Task: estimate the r2SCAN result for CrO4Se in Pm.
Answer: atomic volume 12.3 Å³/atom

Task: estimate the r2SCAN result for BeW3N6 in R3m.
Answer: magnetic moment 0.00 μB/atom

Q: What does r²SCAN+rVV10 give for SrBiO2I in Cmcm?
A: The atomic volume is 22.7 Å³/atom.
In experiments on SrBiO2I (Cmcm), the volume is 22.80 Å³/atom (diffraction).

Q: What does r2SCAN give for As3IrSi3 in Cm?
A: The magnetic moment is 0.00 μB/atom.

Task: estimate the rev-vdW-DF2 result for Tl2HgO2 in P21/c.
Answer: formation energy per atom -0.54 eV atom⁻¹

Task: estimate the r2SCAN result for CaCl3Sr in Cmmm.
Answer: magnetic moment 0.00 μB/atom

Task: estimate the PBEsol result for Cs2F6Zr in P-3m1.
Answer: volumetric mass density 4.48 g/cm³

Task: estimate the HSE06 result for CuLuS2 in P2/m.
Answer: theoretical lowest direct bandgap 2.54 eV

Q: What does r²SCAN+rVV10 give for HgPb4S5 in C2/m?
A: The formation energy per atom is -0.57 eV atom⁻¹.

Q: What does HSE06 give for Li2NaP in Fm-3m?
A: The theoretical lowest direct bandgap is 3.21 eV.

Q: What does HSE06+D3 give for BrNO in Pnma?
A: The formation energy per atom is 0.17 eV atom⁻¹.

Q: What does r²SCAN+rVV10 give for AgAu2IS in P4/nmm?
A: The formation energy per atom is -0.06 eV atom⁻¹.

Q: What does r²SCAN0 give for O2Si in Ima2?
A: The magnetic moment is 0.00 μB/atom.

Task: estimate the PBE0 result for LiLuO2 in P3m1.
Answer: theoretical band gap 6.57 eV

Task: estimate the r²SCAN fit to orders result for CsFeGeO4 in I-4 (transition: Néel).
Answer: paramagnetic Curie temperature θ_p by total-energy mapping of magnetic orders -179 K, magnon bandwidth from energy mapping 13 meV and spin-wave velocity v_sw from exchange constants fitted to different magnetic orders 8.0 km s⁻¹

Q: What does PBE give for Mn3Bi2 in Ibam?
A: The anisotropy field μ_0H_K calculated self-consistently with PBE is 16.3 T, the dimensionless magnetic hardness κ calculated self-consistently with PBE is 4.05, the theoretical maximum energy product (self-consistent PBE) is 49 kJ/m³ and the magnetization μ_0M (PBE) is 0.50 T.